Simulation summary

Calculations on Ga_{Sn} in SnMg₂SiO₆ (space group R3) (1 of 4 replaced) with HSE06 yield a calculated widest gap near the Fermi level of 5.238 eV, a calculated gap between filled and empty levels of 0.000 eV, a net spin moment of the cell of 1 μB and a largest spin moment on one atom of 0.158 μB.

Calculations on the (11-20) surface of SrSnMoO6 (space group P312) (5.3 Å film) with PBEsol yield an ionization energy of 7.2 eV.

Calculations on the (110) surface of NaCl-type LaSe (12.8 Å thin film) with PBE yield a density of states within about 0.2 eV of the Fermi level of 0.547 states/eV per atom.

Calculations on Zn₂Mg₃O₅ (space group C2/m) with PBE+U (remark: doubtful) yield a hole mass (harmonic mean over directions) of 1.253 m_e.

With r²SCAN, we obtain for the (001) surface of HfSe₂ (space group P2₁/c) (6.5 Å thin film) an electron affinity of 4.9 eV.

With PBE, we obtain for F substituting for O in Ag4SO (space group P-43m) (1 in 4) a lattice constant a of 5.165 Å, a mean distance from the doped site to its 4 nearest neighbours of 2.280 Å and a change in volume per atom of 3.230 %.

Calculations on 1T-HfS₂ (space group P-3m1) with MACE-MPA-0+D3(BJ) (machine-learned potential) yield a volume of 22 Å³/atom.

Calculations on Sn_{Al} in AlGaAs₂ (space group Pmn2₁) (1 of 8 replaced) with PET-OMat-S (machine-learned potential) yield a substitution energy of 1.2 eV.

With PBEsol, we obtain for the (110) surface of TiNb (space group I41/amd) (6.8 Å film) a surface energy of 2.1 J/m2.

With PBEsol, we obtain for V_{N}⁰ (next to 6 Nb) in NbTaN₂ (space group P-3m1) (32-atom supercell, elemental reference states) a defect formation energy of 3.2 eV.

With PET-OMat-S (machine-learned potential), we obtain for the (0001) surface of NiRe₃ (space group P6₃/mmc) (4.4 Å thin film) a surface energy of 2.7 J/m2.

Calculations on Ag_{Cu} in CuPtCo (space group P3m1) (25% Ag-doped) with r²SCAN yield a density of states within about 0.4 eV of the Fermi level of 0.715 states/eV per atom, a spin polarisation near the Fermi level of -55.75 %, a net spin moment of the cell of 8.406 μB and a largest spin moment on one atom of 2.028 μB.

With rVV10, we obtain for V_{Mo}⁰ in MoSSe (space group Pnma) (24-atom supercell, elemental reference states) a defect formation energy of 4.9 eV.

Calculations on Nᵢ⁰ in NbVO₄ (space group P-42₁m) (supercell of 24 atoms) with PBEsol yield a largest shift of a host atom of 1.043 Å.

With HSE06@PBE, we obtain for a sheet of PbCdTe2 (space group R3m) (1 layer) an ionization energy of 6.0 eV.

Calculations on the (100) surface of BaSi (space group Cmcm) (7.4 Å thin film) with r²SCAN+SOC (remark: doubtful: it includes the strain energy of another functional's geometry) yield a surface energy of 0.9 J/m2.

With PBEsol, we obtain for the (100) surface of matlockite-type BaFI (9.2 Å thin film) a mean distance to the nearest neighbour of 2.875 Å, a distance between the film's outermost nuclei of 7.294 Å and a shortest distance between two atoms of 2.543 Å.

With MACE-MPA-0 (machine-learned potential), we obtain for Ta₂HfC₃ (space group Immm) an energy of formation of -0.8 eV/atom.

With PBEsol, we obtain for Sn_{Al} in antiperovskite AlLa₃C (1 of 8 replaced) a density of states within about 0.4 eV of the Fermi level of 0.742 states/eV per atom.

With MACE-MPA-0 (machine-learned potential), we obtain for NbScY₂O₇ (space group Cm) an energy of formation of -3.4 eV/atom.

With PBE, we obtain for the (11-20) surface of SbPbAsO₆ (space group P312) (5.2 Å thin film) an ionization energy of 6.7 eV.

Calculations on Ag substituting for Hf in TiHfO4 (space group F-43m) (1 in 4) with PBEsol yield a net spin moment of the cell of 3 μB and a largest spin moment on one atom of 0.787 μB.

With PBEsol, we obtain for TlMo₃Te₃ (space group P6₃/m) an energy of formation of -0.2 eV/atom.

Calculations on the (100) surface of alpha-cristobalite GeO2 (space group P41212) (7.5 Å film) with PBEsol+D3(BJ) yield an electron affinity of 4.9 eV.

With PBEsol, we obtain for Al₅Mg (space group P2/m) a density of states within about 0.4 eV of the Fermi level of 0.381 states/eV per atom.

Calculations on V_{Hf}⁰ in alpha-NaFeO2-type HfSrN₂ (space group R-3m) (supercell of 28 atoms) with PBEsol yield a mean outward shift of the defect site's first shell of neighbours of 0.292 Å and a largest shift of a host atom of 0.303 Å.

With r²SCAN, we obtain for the (110) surface of AlRu₂Ti (space group P4/mmm) (6.4 Å thin film) a work function of 4.6 eV.

With r²SCAN, we obtain for the (110) surface of AlSb (space group F-43m) (15.4 Å thin film) an electron affinity of 4.2 eV. In experiments on it, the electron affinity is 3.6 eV ((110) face, photoelectric threshold minus the band gap).

Calculations on Bi substituting for Te (6-fold site) in Sb2STe2 (space group R3m) (1 in 14) with PET-OMat-S+D3(BJ) (machine-learned potential) yield a substitution energy of 1.0 eV.

Calculations on the (11-20) surface of MgCdSe2 (space group P3m1) (6.5 Å film) with PBE yield a mean distance to the nearest neighbour of 2.570 Å, a distance between the film's outermost nuclei of 4.723 Å and a shortest distance between two atoms of 2.521 Å.

With LDA, we obtain for MoReS4 (space group C2/m) an energy of formation of -0.9 eV/atom.

With PBEsol, we obtain for the (110) surface of sphalerite (ZnS) (9.5 Å thin film) an electron affinity of 3.6 eV. In the lab, it shows an electron affinity of 3.8 eV ((110) face, photoemission ionisation energy minus band gap).